First-principles data

Formula	Symmetry	Case	experiment	Method	Remark	Result
gallium aluminum nitride Ga2AlN3	P3m1	+3% biaxial strain in the (0001) plane	Ga2AlN3 (alloy, P63mc): band gap = 4.09 eV (film, photoluminescence peak)	DFT-PBE	-	calculated E_g (direct) 1.744 eV
magnesium tin zinc oxide Mg4SnZnO6	P2/m	at 2 GPa	-	DFT-PBEsol	-	conduction-band effective mass 0.52 m_0
ordered Ba0.5Ca0.5F2	R-3m	+1.5% biaxial strain in the (11-20) plane, other dimensions held	-	PBE+D3	doubtful	reciprocal of the direction-averaged inverse hole effective mass 3.572 m_0
hafnium cobalt iridium silicide HfCoIr2Si4	Pm	-	-	PET-OMat-S (machine-learned potential)	-	B_0 135 GPa
alpha-cadmium sulfate	-	-	-	DFT-PBE	-	calculated E_g (direct) 3.235 eV
CrTeO3F	P2_1/c	-	-	PBE+U	-	formation energy per atom -2.1 eV per atom
ordered Sc0.5In0.5N	C2/m	+0.8% biaxial strain in the (001) plane	-	DFT-PBEsol	-	conduction-band effective mass 0.16 m_0
sulfur	P3_221	+3% uniaxial strain along [1-100], other dimensions held	unstrained S (orthorhombic, Fddd): band gap = 2.6 eV	PBE+D3(BJ)	-	calculated band-gap energy 1.8 eV
intermetallic TiMoAl4	Amm2	-2% biaxial strain in the (010) plane	-	DFT-PBEsol	-	DOS near E_F (about ±0.2 eV) 0.670 states/eV per atom; strain energy per atom 7.538 meV atom⁻¹; ⟨σ_∥⟩ (tension positive) -3.612 GPa
gold(I) sulfide	Pn-3m	-	-	DFT-PBE	-	lowest optical phonon frequency at Γ (imaginary shown as negative) 29.78 1/cm
fluorite-type nickel disilicide	-	-	-	DFT-r2SCAN	-	DOS near E_F (about ±0.2 eV) 0.273 states/eV per atom; average v_F 6.666 10⁵ m/s
iridium nickel silicide IrNi7Si8	Cm	-	-	DFT-PBEsol	-	shortest Si–neighbor distance in the first coordination shell 2.246 Å; longest Si–neighbour distance in the first coordination sphere 2.714 Å
In2GaAs3	P3m1	-	-	DFT-PBEsol	-	second-order elastic constant C44 26.14 GPa; Poisson's ratio ν_H in the Hill approximation 0.285; empirically predicted hardness H_V 4.441 GPa; longitudinal wave velocity of the polycrystalline aggregate 4.217 km s⁻¹; speed of sound (shear waves, polycrystal) 2.312 km s⁻¹; θ_D^el 257.9 K
strontium lead hafnium oxide SrPbHf2O6	I4mm	-	-	optB88-vdW	doubtful	reciprocal of the direction-averaged inverse hole effective mass 1.545 m_0
Sb2Se2Te	R-3m	+2% biaxial strain in the (0001) plane	unstrained Sb2Se2Te (R3m): volume = 28.79 Å³/atom (diffraction)	PBE+D3(BJ)	-	atomic volume 28 Å³ per atom
MoRuN	I-4m2	at 8 GPa	-	PET-OMat-S (machine-learned potential)	-	atomic volume 12 Å³ per atom